{"compound": "alpha-B2O3", "space_group": "P3121", "method": "PBE0@PBE", "theoretical band-gap energy [eV]": 9.29, "measured": "band gap = 9.0 eV (α, hexagonal)"}
{"compound": "Pt", "space_group": "Fm-3m", "system": "-1.2% uniaxial strain along [001]", "method": "r2SCAN meta-GGA", "theoretical band-gap energy [eV]": 0.00, "measured": "unstrained Pt (Fm-3m): band gap = 0 eV (a metal, no gap)"}
{"compound": "Ba3CaTe2Se2", "space_group": "Ima2", "method": "AM05", "theoretical band-gap energy [eV]": 1.95}
{"compound": "Li2MnCl4", "space_group": "I-4", "system": "120° spiral magnetic order", "method": "DFT (PBEsol)", "theoretical band-gap energy [eV]": 2.78}